{"formula": "Ba₂UZnO₆", "sg": "Fm-3m, no. 225", "case": "biaxially strained by +1.5% in the (001) plane", "xc": "r2SCAN meta-GGA", "mean atomic volume [Å^3/atom]": 15.0}
{"formula": "Nb₃VAs₄Te₄", "sg": "C2, no. 5", "case": "under 8 GPa", "xc": "mBEEF", "DOS within ~0.4 eV of E_F [states/eV per atom]": 0.478, "electron spin polarization in an energy window around E_F [%]": 27.06, "largest local spin magnetic moment μ_spin [Bohr magnetons]": 2.005}
{"formula": "double perovskite LiLa₂TaO₆", "case": "under 6 GPa", "xc": "r2SCAN+D3(BJ)-ATM", "remark": "doubtful", "hole effective mass (harmonic mean over directions) [m₀]": 1.422}
{"formula": "Sc3CoPb3Ge2", "sg": "P-62m", "case": "on the lattice of Sc3CoGa3Ge2", "xc": "r2SCAN meta-GGA", "mean NN distance [angstrom]": 2.591, "average distance from the Pb site to its 12 nearest neighbors [angstrom]": 2.855}
{"formula": "Co₄Ga₃Sn", "sg": "P4/mmm, no. 123", "case": "uniaxial [100] strain of +1.5%", "xc": "MS0", "DOS within ~0.2 eV of E_F [states/eV per atom]": 0.502}
{"formula": "TiNb₂Sn", "sg": "P4₂/mmc, no. 131", "xc": "DFT (PBEsol)", "heat of formation [eV/atom]": -0.25}
{"formula": "C₁₆H₈Br₈GaS₄Se₈", "sg": "C2/c, no. 15", "case": "uniaxial [001] strain of +1%", "xc": "r2SCAN+D3(BJ)", "mean atomic volume [Å^3/atom]": 18.9, "measured": "unstrained C16H8Br8GaS4Se8 (C2/c): volume = 19.03 Å³/atom (293 K, diffraction)"}
{"formula": "Cs₂BiSbO₄", "sg": "C2, no. 5", "xc": "DFT-LDA", "hole effective mass (harmonic mean over directions) [m₀]": 3.736}
{"formula": "ordered ScTe₀.₅Se₀.₅", "sg": "P4/mmm, no. 123", "xc": "DFT (PBEsol)", "lowest ω_opt(Γ) (< 0 if imaginary) [1/cm]": -56.67}
{"formula": "Kr", "sg": "P6₃/mmc, no. 194", "xc": "rVV10", "mean atomic volume [Å^3/atom]": 42.3}
{"formula": "MnPtBi₂O₈", "sg": "Cmmm, no. 65", "xc": "optPBE-vdW", "DOS within ~0.4 eV of E_F [states/eV per atom]": 0.331, "electron spin polarization in an energy window around E_F [%]": 2.37, "largest local spin magnetic moment μ_spin [Bohr magnetons]": 2.669}
{"formula": "MgGa", "sg": "C2/m, no. 12", "xc": "vdW-DF-cx", "mean atomic volume [Å^3/atom]": 19.7, "measured": "MgGa (I41/a): volume = 19.16 Å³/atom (diffraction)"}
{"formula": "Pb3Hg4Se2Te5", "sg": "R3m", "xc": "r2SCAN meta-GGA", "heat of formation [eV/atom]": -0.26}
{"formula": "ordered Sc₀.₆Al₀.₄N", "sg": "I-4m2, no. 119", "xc": "r2SCAN meta-GGA", "electron effective mass m* [m₀]": 0.90}
{"formula": "MgGa₂SnO₆", "sg": "R3, no. 146", "xc": "rSCAN", "electron effective mass m* [m₀]": 0.27}
{"formula": "NbMoTe₄", "sg": "Amm2, no. 38", "case": "uniaxial [100] strain of +0.8%", "xc": "rev-vdW-DF2", "DOS within ~0.2 eV of E_F [states/eV per atom]": 0.608, "strain energy [meV per atom]": 0.467, "uniaxial stress (tension positive) [GPa]": 0.799}
{"formula": "NbSe₂", "sg": "P6₃mc, no. 186", "case": "uniaxial [11-20] strain of +0.5%", "xc": "r2SCAN+D3(BJ)", "lattice parameter a [angstrom]": 3.461, "lattice parameter c [angstrom]": 25.20, "mass per unit volume [g/cm³]": 6.354, "mean NN distance [angstrom]": 2.594, "d_min(Nb–first shell) [angstrom]": 2.591, "maximum first-shell bond length around niobium [angstrom]": 2.604, "measured": "unstrained NbSe2 (4H): density = 6.46 g/cm³"}
{"formula": "InAl₂Ga₂Sb₅", "sg": "Cm, no. 8", "case": "Imm2 atomic arrangement", "xc": "r2SCAN meta-GGA", "mean atomic volume [Å^3/atom]": 30.3}
{"formula": "V₅W₃Pd₄", "sg": "I4mm, no. 107", "case": "I4mm-ordered, unlike-pair fraction 67%", "xc": "PET-OMat-S (machine-learned potential)", "E − E(I4mm order, 50% unlike pairs) [meV per atom]": -38.54}
{"formula": "Nb₂Pt₃S₄Se₆", "sg": "P3m1, no. 156", "xc": "rev-vdW-DF2", "mean atomic volume [Å^3/atom]": 20.8}
{"formula": "Fe₂Pd₂Ni₃", "sg": "C2/m, no. 12", "xc": "EAM (force field)", "remark": "without LO-TO splitting", "ω_max(Γ) [1/cm]": 249}
{"formula": "Nb₃MoRu₂", "sg": "P4/mmm, no. 123", "case": "biaxially strained by +2% in the (001) plane", "xc": "MACE-MPA-0 (machine-learned potential)", "strain energy [meV per atom]": 15.44, "mean in-plane stress σ_∥ (positive = tensile) [GPa]": 7.658}
{"formula": "CoFe3", "sg": "R-3m", "xc": "MEAM (force field)", "mean atomic volume [Å^3/atom]": 11.6}
{"formula": "NaHgSe", "sg": "C2/m, no. 12", "case": "+2% axial strain along [001] at fixed cross-section", "xc": "DFT (PBEsol)", "hole effective mass (harmonic mean over directions) [m₀]": 0.507, "strain energy [meV per atom]": 0.429, "uniaxial stress (tension positive) [GPa]": 0.387}